First-principles data

formula & symmetry & system & functional & calculated energy gap [eV] & experimental value \\
\hline
2H-WSe2 & P63/mmc & +1% biaxial strain in the (0001) plane & r²SCAN0 & 2.09 & unstrained WSe2 (P63/mmc): band gap = 1.2 eV (indirect) \\
TlSe & I4/mcm & - & LDA (VWN) & 0.00 & TlSe (tetragonal, I4/mcm): band gap = 0.73 eV (single crystal, indirect, optical absorption) \\
ordered Cd$_{0.5}$Zn$_{0.5}$S & P3m1 & (10$\bar{1}$0) in-plane biaxial strain of +1.2% & GGA-PBE & 1.09 & - \\
Co$_2$CuMo & P4/mmm & keeping the TaCuCo$_2$ lattice & GGA-PBE & 0.00 & - \\
CdI$_2$ & - & two-dimensional structure, isotropic in-plane strain of +1% & WC & 2.46 & - \\
VMnO$_4$ & P2$_1$/c & (010) in-plane biaxial strain of +1.6% & DFT-LDA & 0.00 & - \\
Ga$_5$In$_5$CoLa$_2$ & I$\bar{4}$m2 & (100) in-plane biaxial strain of -1% & r²SCAN & 0.00 & - \\
ordered NiSi$_{0.25}$Ge$_{0.75}$ & Pm & (100) in-plane biaxial strain of -0.8% & GGA-PBEsol & 0.00 & - \\
InAlN2 & P3m1 & +1% biaxial strain in the (11-20) plane & HSE06@PBE & 1.91 & Al0.5In0.5N (alloy, wurtzite, P63mc): optical gap = 2.56 eV (film, sputtered on sapphire, degenerate n-type 10^20-10^21 cm-3, Burstein-Moss shifted) \\
Sn$_2$Ir$_3$Mn$_3$ & P4mm & - & GGA-PBEsol & 0.00 & - \\
wurtzite BeS & P63mc & - & AM05 & 3.53 & BeS (F-43m): band gap = 5.5 eV \\
FeRu$_2$LaO$_6$ & R3 & - & GGA-PBEsol & 0.00 & - \\
In6AsSb5 & P3m1 & - & DFT-LDA & 0.00 & - \\
Ga$_4$NPAs$_2$ & Ama2 & - & HSE06@PBE & 1.17 & - \\
stishovite (SiO$_2$) & P4$_2$/mnm & - & TPSS & 5.07 & optical gap = 8.75 eV (single crystal, 290 K, optical absorption threshold) \\
PtGe$_3$Se$_3$Te & P4/mmm & +2% [110] uniaxial strain & DFT-LDA & 0.00 & - \\